Calculated properties

When Ti<sub>2</sub>Ag<sub>3</sub>F<sub>14</sub> (P-1) is calculated with r2SCAN+U, the cell volume per atom is 17.0 Å3/atom.
We ran PBE on PtRb<sub>2</sub>P<sub>2</sub> (Cmcm) and found that its crystallographic density D<sub>x</sub> is 4.61 g/cm³, its energy above the convex hull of competing phases is 223 meV per atom, its crystal binding energy relative to isolated atoms is 3.12 eV atom⁻¹ and its electronic DOS g(E<sub>F</sub>) is 0.36 per eV per atom.
We ran HSE06 on AlLiSiS<sub>4</sub> (Pc) and found that its calculated VBM–CBM gap is 4.52 eV.
We ran r2SCAN+rVV10 on Tl<sub>2</sub>SeCl<sub>2</sub>F<sub>4</sub> (I4/mmm) and found that its crystallographic density D<sub>x</sub> is 4.92 g/cm³, its energy above the convex hull of competing phases is 75 meV per atom and its crystal binding energy relative to isolated atoms is 3.01 eV atom⁻¹.
When EuRbAs<sub>2</sub>O<sub>7</sub> (R3m) is calculated with r2SCAN, the E<sub>form</sub> is -1.96 eV atom⁻¹.
When Ir<sub>5</sub>Er<sub>2</sub>B<sub>4</sub> (Fmmm) is calculated with PBE, the G is 111 GPa and the Young's modulus of elasticity is 285 GPa.
We ran r2SCAN+U on TcVSr<sub>2</sub>O<sub>6</sub> (I4/m) and found that its E<sub>form</sub> is -2.73 eV atom⁻¹.
We ran PBEsol+Gutzwiller on CaNi5 (P6/mmm) and found that its ratio of the Gutzwiller effective mass to the band mass is 1.48, its Gutzwiller linear specific-heat coefficient γ per f.u. is 21.6 mJ/(mol K²) and its √⟨m_z²⟩ on the most magnetic site (DFT+Gutzwiller) is 1.36 Bohr magnetons.
We ran HSE06 on Mg<sub>2</sub>CaAs<sub>2</sub> (P-3m1) and found that its calculated VBM–CBM gap is 1.89 eV.
As measured, SnO (P4/nmm) has a band gap of 0.7 eV. When alpha-stannous oxide is calculated with HSE06, the calculated VBM–CBM gap is 0.27 eV.
When NbInO<sub>3</sub> (P1) (no spin) is calculated with r2SCAN, the cell volume per atom is 15.1 Å3/atom.
We ran HSE06 on BaLuHgF7 (I4mm) and found that its calculated direct band gap is 4.90 eV.
We ran r2SCAN on RbPO3 (Pbcm) and found that its magnetic moment is 0.00 μB/atom.
When Fe<sub>3</sub>Sb (P6<sub>3</sub>/mmc) is calculated with r2SCAN, the cell volume per atom is 14.4 Å3/atom.
Measurements on Cu3NbSe4 (P-43m) find a band gap of 2.14 eV (powder, optical absorption). When sulvanite copper niobium selenide is calculated with HSE06, the calculated VBM–CBM gap is 2.26 eV.
We ran r2SCAN on BaSbS (P4/nmm) and found that its crystallographic density D<sub>x</sub> is 4.86 g/cm³, its energy above the convex hull of competing phases is 317 meV per atom, its crystal binding energy relative to isolated atoms is 3.81 eV atom⁻¹ and its electronic DOS g(E<sub>F</sub>) is 0.76 per eV per atom.
When MgZnS2 (I-42d) is calculated with G0W0 from r2SCAN, the offset of the lowest direct bandgap above the fundamental bandgap in one-shot GW before excitonic corrections is 0.00 eV.
When HfCoF<sub>6</sub> (R-3) is calculated with r2SCAN+U, the largest atomic magnetic moment is 2.66 Bohr magnetons, the magnetisation μ<sub>0M</sub> is 0.00 T and the E(lowest non-FM order) − E(FM) is -1 meV per magnetic atom.
We ran r2SCAN+rVV10 on Eu2GeO4 (I4/mmm) (remark: the magnetic order is undecided) and found that its magnetic moment is 2.00 μB/atom.
When SnGaLi (P6<sub>3</sub>mc) is calculated with a learned potential, which relaxed it where DFT didn't, the MLFF-relaxed volume is 20.85 Å3/atom, the MLIP formation energy of the MLIP-relaxed structure is -0.267 eV atom⁻¹ and the energy above hull after MLIP-only relaxation is 29 meV per atom.
Experiment gives SiSe2 (Ibam) a volume of 28.25 Å³/atom (diffraction). We ran r2SCAN+rVV10 on orthorhombic SiSe2 (Ibam) and found that its cell volume per atom is 28.0 Å3/atom.
We ran r2SCAN on IrTh<sub>2</sub>P<sub>2</sub> (I4/mmm) and found that its E<sub>form</sub> is -1.29 eV atom⁻¹.
Experiment gives Ir4Ca3Si4 (I-43m) a volume of 18.55 Å³/atom (diffraction). We ran r2SCAN on Ir<sub>4</sub>Ca<sub>3</sub>Si<sub>4</sub> (I-43m) and found that its cell volume per atom is 18.6 Å3/atom.
When Be<sub>3</sub>Cs<sub>2</sub>S<sub>4</sub> (C222) is calculated with PBE, the calculated direct band gap is 2.83 eV.
We ran r2SCAN on Fe3As (I4/mmm) and found that its largest atomic magnetic moment is 2.88 Bohr magnetons, its magnetisation μ<sub>0M</sub> is 1.91 T, its absolute value of the spin polarization at E<sub>F</sub> is 60 % and its E(lowest non-FM order) − E(FM) is 84 meV per magnetic atom.
Experimentally, MgCl2 (R-3m) has a band gap of 9.2 eV. We ran HSE06 on MgCl<sub>2</sub> (magnesium dichloride) (Fm-3m) and found that its calculated VBM–CBM gap is 4.63 eV.
We ran r2SCAN+rVV10 on CuBiBaTe<sub>3</sub> (Cmcm) and found that its magnetic moment is 0.00 μB/atom.
We ran HSE06 on LuK<sub>3</sub>I<sub>6</sub> (C2) and found that its calculated VBM–CBM gap is 4.66 eV.
When PtLiH<sub>3</sub> (Pm-3m) is calculated with PBEsol, the crystallographic density D<sub>x</sub> is 7.92 g/cm³ and the electronic DOS g(E<sub>F</sub>) is 0.11 per eV per atom.
When LaLi<sub>6</sub>Ge<sub>2</sub> (P-3m1) is calculated with r2SCAN+rVV10 (remark: the magnetic order is undecided), the largest atomic magnetic moment is 0.03 Bohr magnetons, the magnetisation μ<sub>0M</sub> is 0.03 T, the absolute value of the spin polarization at E<sub>F</sub> is 40 % and the E(lowest non-FM order) − E(FM) is 1 meV per magnetic atom.
We ran r2SCAN on Ga<sub>2</sub>PtK (R-3m) and found that its crystallographic density D<sub>x</sub> is 6.35 g/cm³, its energy above the convex hull of competing phases is -10 meV per atom, its crystal binding energy relative to isolated atoms is 3.56 eV atom⁻¹ and its electronic DOS g(E<sub>F</sub>) is 0.25 per eV per atom.
We ran a learned potential, Reuss's bound at 300 K, on a structure that the potential relaxed and DFT didn't on Co<sub>2</sub>ZrLuSi<sub>6</sub> (Amm2) and found that its Reuss-averaged bulk modulus B<sub>R</sub> at 300 K (ML potential) is 138.2 GPa.